Computed values

According to SCAN0, trigonal CsInMo₂O₈ in P3̄m1 has a computed band gap E_g of 6.93 eV.
According to r2SCAN+D3(BJ)-ATM+SOC, monoclinic Sc₄SnBiTe₂ in P2/m has a computed band gap E_g of 0.00 eV.
At the GGA-PBEsol level, TiScBr6 in R-3 (on the lattice of TiGaBr6) shows a computed band gap E_g of 0.00 eV.
At the sX-LDA level, orthorhombic ordered Ga₀.₅In₀.₅P₀.₆₂₅As₀.₃₇₅ in Pmm2 shows a computed band gap E_g of 0.87 eV.
According to r2SCAN meta-GGA, trigonal GeSi₁₁ in P31m has a computed band gap E_g of 0.61 eV.
At the WC level, BaPtZn3 in Pm-3m shows a computed band gap E_g of 0.00 eV.
According to HSE06 hybrid DFT, Ni5AgCu4In2 in Cm has a computed band gap E_g of 0.00 eV.
At the OFR2 level, tetragonal TaNbPd₃ in P4mm shows a computed band gap E_g of 0.00 eV.
According to r2SCAN meta-GGA, triclinic CuBiW₂O₈ in P1 (under 5 GPa) has a computed band gap E_g of 0.96 eV. Experimentally, CuBiW2O8 (P1) at ambient pressure has a band gap of 1.8 eV (powder, UV-visible absorption).
According to HSE06 hybrid DFT, rhombohedral La₄Ti₃O₁₂ in R3̄ has a computed band gap E_g of 4.63 eV. Experiment gives it a band gap of 3.95 eV (powder, diffuse reflectance onset).
According to N12-SX, trigonal WSSe in P3m1 (biaxial ε_∥ = -0.75%, (0001) plane) has a computed band gap E_g of 1.29 eV. When WSSe (R3m) is measured, the optical gap is 1.77 eV (film, 1 layer, 295 K, micro-photoluminescence peak).
At the DFT-LDA level, orthorhombic VIrRhCo in Pmmm (under 2 GPa) shows a computed band gap E_g of 0.00 eV.
At the PBEsol+DMFT level, tetragonal Nb₄Fe₅Ge in P4/mmm shows a computed band gap E_g of 0.00 eV.
At the MS-PBEl level, HgGeTe in P3m1 shows a computed band gap E_g of 0.00 eV.
At the HSE06 hybrid DFT level, 2H delafossite CuAlO₂ (strained +6.75% in shear between [11̄00] and [0001]) shows a computed band gap E_g of 3.46 eV.
According to HSE06 hybrid DFT, tetragonal AuTlTe₂ in I4̄2d has a computed band gap E_g of 0.00 eV.
At the B3LYP level, tetragonal CSe₂ in P4₂/mnm (under 6 GPa) shows a computed band gap E_g of 2.12 eV.
According to AM05, rhombohedral CaY₃Al₈ in R3m (biaxial ε_∥ = -2%, (0001) plane) has a computed band gap E_g of 0.00 eV.
At the DFT-LDA level, cubic K₃AlF₆ shows a computed band gap E_g of 6.07 eV.
At the GGA-PBEsol level, tetragonal Lu₂AsO₂ in I4/mmm shows a computed band gap E_g of 0.00 eV.
According to HSE06 hybrid DFT, KCu4S3 in P4/mmm (+1% biaxial strain in the (001) plane) has a computed band gap E_g of 0.00 eV. When unstrained KCu4S3 (P4/mmm) is measured, the band gap is 0 eV (metallic, no gap).
According to optB88-vdW, monoclinic Mg₂Sc₂Pd₃Pt₉ in Cm (33% unlike-species pairs, Cm ordering) has a computed band gap E_g of 0.00 eV.
According to HSE03, C14H14N4Se6 in P-1 has a computed band gap E_g of 0.00 eV.
According to GAM, PbSn4Te5 in C2/m has a computed band gap E_g of 0.21 eV.